DFT results

Ba2Ag3In4Ga (C222), Mg at the In position (Mg_In) (site 3 of 3), 1 of 12 replaced by PET-OMAD-S (machine-learned potential) => substitution energy 0.4 eV
ZrTiTe4 (P2/m), Li at the Ti position (Li_Ti), 1 of 4 replaced by HSE => density of states within about 0.4 eV of the Fermi level 0.317 states/eV per atom
baddeleyite TiO2, Na at the Ti position (Na_Ti), 1 of 8 replaced by HSE (remark: doubtful) => computed widest gap near the Fermi level 1.607 eV [experiment: undoped TiO2 (phase not stated): band gap 3.0 eV (bulk)]
Hf2CSe MAX phase(11-20) surface, slab thickness = 6.8 Å by rev-vdW-DF2 (remark: doubtful: it includes the strain energy of another functional's geometry) => surface energy 2.4 J/m2
Sr3Ga2O6(101) surface (I4/mmm), slab thickness = 11.3 Å by GGA-PBEsol => computed band gap 1.4 eV
HfMoN(101) surface (P4/nmm), slab thickness = 8.8 Å by GGA-PBEsol => density of states within about 0.2 eV of the Fermi level 0.649 states/eV per atom
ilmenite-type ZnSnO3 (R-3), P substituting for Zn, 12.5% P by HSE => computed widest gap near the Fermi level 1.635 eV, computed gap between filled and empty levels 0.000 eV [experiment: undoped ZnSnO3 (R-3): band gap 3.7 eV (powder, optical absorption)]
Mg2In3 (R-3m) by r²SCAN => lattice constant a 3.453 Å, lattice constant c 34.78 Å
BiAsS3(010) surface (Pnma), slab thickness = 7.5 Å by HISS => computed band gap 2.1 eV
BaCaZn, slab cut parallel to the (100) plane, thickness ≈ 14 Å, indices referred to the ordered cell by GGA-PBEsol => density of states within about 0.2 eV of the Fermi level 1.004 states/eV per atom
thortveitite-type Sc2Si2O7, As at the Sc position (As_Sc), 1 of 8 replaced by PET-OMat-S (machine-learned potential) => substitution energy 7.2 eV
Al2BAs3 (I-4m2), Ga at the B position (Ga_B), 1 of 5 replaced by r²SCAN => lattice constant a 3.823 Å, lattice constant c 16.62 Å, mean distance from the doped site to its 4 nearest neighbours 2.511 Å, change in volume per atom 2.781 %
alpha-MoO3 (Pnma), Au at the Mo position (Au_Mo), 12.5% Au-doped by r2SCAN+rVV10 => net spin moment of the cell 1 μB, largest spin moment on one atom 0.839 μB
Mg2STe(110) surface (I-42d), slab thickness = 8.6 Å by TPSS => ionization potential 5.9 eV
TiCu2(10-10) surface (P6_3/mmc), slab thickness = 4.2 Å by GGA-PBEsol => density of states within about 0.2 eV of the Fermi level 0.940 states/eV per atom, spin polarisation near the Fermi level 10.87 %, largest spin moment on one atom 0.602 μB
Sc2RuCo (P4/mmm), (110) surface, 11.1 Å film by GGA-PBEsol (remark: doubtful) => density of states within about 0.2 eV of the Fermi level 0.869 states/eV per atom